Simulation summary

Compound, Symmetry, Functional, Result, measured
YbH2, P63/mmc, DFT (r2SCAN), volume 10 Å^3/atom, YbH2 (Fm-3m): volume = 12.08 Å³/atom (diffraction)
MnV(PO4)2, No. 1, r2SCAN+U, avg. Bader charge (Mn) 1.75 e; avg. Bader charge (V) 2.24 e; avg. Bader charge (P) 3.90 e; avg. Bader charge (O) -1.48 e, -